DFT results

formula, space group, system, method, remark, theoretical energy band gap [eV], lab value
CdZnS2, P63mc, -2% biaxial strain in the (10-10) plane, PBE0@PBE, -, 3.2, -
Mg2CdZn3Se6, P3m1, +0.5% biaxial strain in the (11-20) plane, PBEsol, -, 1.0, -
ordered Cd0.5Hg0.5Se0.5Te0.5, "R3m, rhombohedral", -, HSE06+D3(BJ), -, 0.3, -
orthorhombic PbCl2, -, -1.6% uniaxial strain along [100], r2SCAN, -, 4.3, "PbCl2 (Pnma): band gap 4.86 eV (probably a direct gap, at an unstated temperature, from optical spectra, on microcrystals embedded in NaCl)"
CsICl2, "R-3m, rhombohedral", +1.5% shear strain between [0001] and [1-100], PBE0@PBE, -, 4.0, -
TaCu3As2I2, "Cmm2, orthorhombic", +1.5% biaxial strain in the (010) plane, PBE, -, 0.4, -
ordered W0.5Mo0.5Se1.5Te0.5, "P3m1, trigonal", -, GW (G0W0@LDA), doubtful, 0.9, -
ordered HfSnSe0.5S3.5, "P1, triclinic", +1.5% biaxial strain in the (001) plane, HSE06@PBE, "doubtful: the step to a band edge, which was taken from another method's bands, may not hold here", 0.6, -
SnTiS3Te, "P3m1, trigonal", "+1% biaxial strain in the (0001) plane, other dimensions held", PBE+D3(BJ), -, 0.0, -
AlB3P4, "Amm2, orthorhombic", -, HSE06@PBE, -, 1.2, -
SnHfS4, "P-4m2, tetragonal", -, LAK, doubtful: so small a gap may close between the k-points, 0.1, -
HgS, "P63mc, hexagonal", started as P63mc (form 1), HSE06, -, 0.4, "HgS (cinnabar (alpha), P3121): band gap 2.1 eV (direct)"